Simulation summary

HSE06 hybrid DFT run on BeTe (space group P63mc) finished: formation energy from the elements = -0.5 eV atom⁻¹
evGW0 run on calcite-type indium borate finished: theoretical energy gap = 5.8 eV [measured: band gap 5.3 eV (calcite type, powder)]
r2SCAN meta-GGA run on NdNiIn (space group No. 189) finished: formation energy from the elements = -0.5 eV atom⁻¹
r2SCAN meta-GGA run on Tl₂MgO₄ (space group No. 91), Cuᵢ defect finished: ΔV on adding one Cu atom = 19.4 Å^3, net cell magnetic moment change ΔM for one added Cu atom = 0.00 Bohr magnetons
r2SCAN+rVV10 run on Cs₂NbI₄F₂(103) surface (space group No. 139) finished: surface energy σ = 0.2 J m-2
r2SCAN+rVV10 run on TlS₂ (space group No. 140) finished: average volume per atom = 24 Å³ per atom
a hybrid's calculation of manganese's light (HSE06 ΔSCF on r2SCAN+U's structure, scaled to measurement) run on Zn₅OS₄ (space group No. 1) finished: Mn²⁺ emission energy = 2.22 eV
r2SCAN+U, scaled to measurement run on Ca2Zn2ThSi3O12 (space group I41/acd) finished: Mn²⁺ emission energy (r2SCAN+U) = 1.66 eV
r2SCAN+rVV10 run on K9Hg5TlTe5 (space group P1) finished: magnetic moment per atom = 0.0 μ_B/atom
r2SCAN+rVV10 run on Ho₂(SeO₃)₃ (space group No. 176) finished: formation energy from the elements = -2.0 eV atom⁻¹
r2SCAN meta-GGA run on CrZr₂VN₄(011̄5) surface (space group No. 166) finished: work function φ = 3.0 eV
r2SCAN+rVV10 run on Ag3(BF4)Te (space group P-43m) finished: formation energy from the elements = -1.6 eV atom⁻¹
r2SCAN meta-GGA run on Ti₂WC₃ (space group No. 164) finished: formation energy from the elements = -0.7 eV atom⁻¹
HSE06 hybrid DFT run on Ag₂ZnSnS₄ (silver zinc tin sulfide) (space group No. 7) finished: theoretical energy gap = 1.8 eV
r2SCAN+rVV10 run on Ge₄Re₃Te₃ (space group No. 229) finished: crystallographic density D_x = 10.78 g/cm³, E_compound − E_competing phases = 171 meV per atom, cohesive energy = 4.68 eV atom⁻¹
DFT (PBEsol) run on Al₂MoO₆ (space group No. 136) finished: rigidity modulus = 126 GPa, E-modulus = 317 GPa